Computed values

(10-10) LaAg2Al3 surface [P6/mmm, #191]
functional: the study of adsorption in HSE06 (starting from r²SCAN's structures)
adsorption energy E_ads of COOH calculated with the HSE06 hybrid functional: -1.84 eV
adsorption energy E_ads of HCOO calculated with the HSE06 hybrid functional: -3.07 eV
E_ads(COOH) − E_ads(HCOO) (HSE06): 1.233 eV

(111) SrPt2InGe surface [P4/nmm, #129]
functional: r²SCAN
work function φ: 3.61 eV

Mg3SeS2 [Cc, #9]
functional: the RPA on the rivals' mixture (on r²SCAN's orbitals)
energy relative to the competing phase assemblage in the random-phase approximation: 39 meV/atom

NaZr4Se8 [R-3m, #166]
functional: r²SCAN
formation enthalpy: -1.59 eV per atom

GeAs4Se7 [P-3m1, #164]
functional: r²SCAN+rVV10
magnetic moment: 0.00 Bohr magnetons per atom

Sr3(BO3)2 [R-3c]
functional: r²SCAN+rVV10
volume per atom: 13.2 Å³/atom
experimental value: volume 13.48 Å³/atom (diffraction)

Ti2TaC2 [C2/m, #12]
functional: r²SCAN
volume per atom: 12.2 Å³/atom

Rb3SmF6 [P2_1/c, #14]
functional: r²SCAN
crystallographic density Dx: 4.03 g/cm³
E_hull (compound itself excluded from the hull): 32 meV/atom

NaGe2N3 [Cmc21]
functional: the study of doping limits (r²SCAN+rVV10, against HSE06's band edges)
EC − EF at the n-type doping limit: -0.28 eV
p-type doping limit relative to the valence band maximum: 0.93 eV

MgCd2Se2S [Cmc2_1, #36]
functional: r²SCAN+rVV10
volume per atom: 26.3 Å³/atom

LiCoSn4 [I4/mcm, #140]
functional: r²SCAN+rVV10
modulus of elasticity in shear: 50 GPa
Young's modulus E: 119 GPa

PrPt2Zn4 [P42/mnm], (110) surface
functional: r²SCAN
work function φ: 4.01 eV